Within MACE-MPA-0 (machine-learned potential), ordered Sn0.5Si0.5Se2 (C2) (+1% biaxial strain in the (001) plane) is found to have a volume of 33.7 Å³/atom.
YLiOTe (P3m1) was studied in PBE, where its formation energy per atom equals -1.88 eV per atom.
Al2Ca (P6/mmm) (started as P6/mmm) was studied in PET-MAD-S 1.6 (machine-learned potential), where its bulk modulus B_0 equals 47 GPa. When Al2Ca (Fd-3m) is measured, the bulk modulus is 47 GPa.
Within PBEsol, ordered Ba0.5Sr0.5Hf0.5Ti0.5O3 (I-4) is found to have a theoretical E_g of 2.51 eV.
Al2CaSi2 (P-3m1) (+3% biaxial strain in the (0001) plane, other dimensions held) was studied in PBE, where its average DOS within approximately ±0.2 eV of the Fermi level equals 0.159 states/eV per atom, its strain energy E_s equals 19.18 meV atom⁻¹ and its mean biaxial stress (tension positive) equals 4.540 GPa.
Within PBEsol, Au3CuSn4 (P2/m) (remark: doubtful: it includes the strain energy of another functional's geometry) is found to have a formation energy per atom of -0.15 eV per atom.
Within PBEsol, AlGaMgO4 (Imma) (-0.8% uniaxial strain along [100]) is found to have a theoretical E_g of 3.94 eV.
ordered InAl0.5Ga0.5Se3 (P-6m2) was studied in SevenNet-0 (machine-learned potential) (remark: without LO-TO splitting), where its highest phonon wavenumber at q = 0 (without LO–TO splitting) equals 323 cm-1.
Cl4CsIn (P4_2/nmc) (at 8 GPa) was studied in PBEsol, where its relative volume change equals -28.41 %.
Within PBEsol+D3, matlockite-type BaFI (P4/nmm) is found to have a volume of 27.3 Å³/atom. Experimentally, it has a volume of 28.74 Å³/atom (diffraction).
Ag3BrCl2 (Immm) was studied in revPBE, where its theoretical E_g equals 1.21 eV.
corundum-type lutetium sulfide (+2% uniaxial strain along [11-20], other dimensions held) was studied in PBEsol, where its hole conductivity effective mass (directional harmonic mean) equals 0.483 m_0, its strain energy E_s equals 3.147 meV atom⁻¹ and its uniaxial stress (+ tensile, − compressive) equals 2.353 GPa.
Within SevenNet-l3i5 (machine-learned potential), NaCl-type strontium sulfide is found to have a bulk modulus B_0 of 48 GPa. Experiment gives it a bulk modulus of 58 GPa (powder).
Within PBE, AlIrRuTi (P4mm) (+3.6% biaxial strain in the (110) plane, other dimensions held) is found to have a strain energy E_s of 53.78 meV atom⁻¹ and a mean biaxial stress (tension positive) of 15.41 GPa.
An ultrathin sheet of ordered TiSe0.5Te1.5 (on the lattice of Mo2SeTe3) was studied in PBE (remark: doubtful), where its work function Φ equals 4.94 eV.
monoclinic zirconium dioxide (P2_1/c) (-2% biaxial strain in the (001) plane) was studied in PBEsol, where its volume equals 11.4 Å³/atom. As measured, unstrained ZrO2 (P21/c) has a volume of 11.88 Å³/atom (diffraction).